Computed values

Within DFT-PBEsol, Rb$_2$Ca$_2$Cl$_5$Br [Cmmm] (on the lattice of Cs2Ca2Cl5Br) (remark: without LO-TO splitting) is found to have a highest Γ-point phonon frequency of 267 cm-1.

Within PBE+U, Fe$_2$CoBO$_5$ [P-1] is found to have a largest local magnetic moment (spin contribution) of 4.250 Bohr magnetons.

Within DFT-PBE, TiVO$_4$ [Pmn2$_1$] is found to have a largest local magnetic moment (spin contribution) of 0.731 Bohr magnetons and a ΔE relative to Cm of 29.00 meV/atom.

Within DFT-r2SCAN, hexagonal Laves phase TiFe$_2$ (+1.2% uniaxial strain along [0001]) (remark: doubtful) is found to have a net spin moment of 1.1 μ_B/atom.

Within DFT-PBEsol, Fe$_7$NiB$_4$ [Amm2] (at 10 GPa) is found to have a net spin moment of 1.0 μ_B/atom.

Within SevenNet-0 (machine-learned potential), Ca$_3$ZnCu$_2$O$_6$ [P2/m] is found to have a ΔH$_f$ of -1.9 eV/atom.

Li$_2$NbBiO$_6$ [R3] was studied in DFT (LDA), where its reciprocal of the direction-averaged inverse hole effective mass equals 1.932 m_e.

wurtzite indium antimonide (+2% biaxial strain in the (0001) plane) was studied in DFT-r2SCAN (remark: without LO-TO splitting), where its highest Γ-point phonon frequency equals 168 cm-1. Experiment gives unstrained InSb (zinc blende, F-43m) a highest zone-centre phonon of 180 cm⁻¹ (Raman spectroscopy).

orthorhombic perovskite sodium tantalate [Pnma] (+2% uniaxial strain along [001], other dimensions held) was studied in PET-OMat-S (machine-learned potential), where its strain energy E$_s$ equals 3.343 meV/atom and its longitudinal stress in uniaxial tension (+) or compression (−) equals 4.571 GPa.

SiGe2C [P-6m2] was studied in DFT-r2SCAN, where its ΔH$_f$ equals 0.3 eV/atom.

Ti$_2$TaAg$_3$ [P4/mmm] was studied in SevenNet-l3i5 (machine-learned potential) (remark: without LO-TO splitting), where its highest Γ-point phonon frequency equals 213 cm-1.

Within DFT-PBE, ordered Sc$_{0.5}$Ga$_{0.5}$N [P4/mmm] is found to have a ρ of 5.496 g/cm^3, an avg. NN distance r$_{NN}$ of 2.203 Å, a cell length a of 3.115 Å, a unit-cell parameter c of 4.443 Å and a mean distance between the gallium site and the 6 closest atoms of 2.209 Å.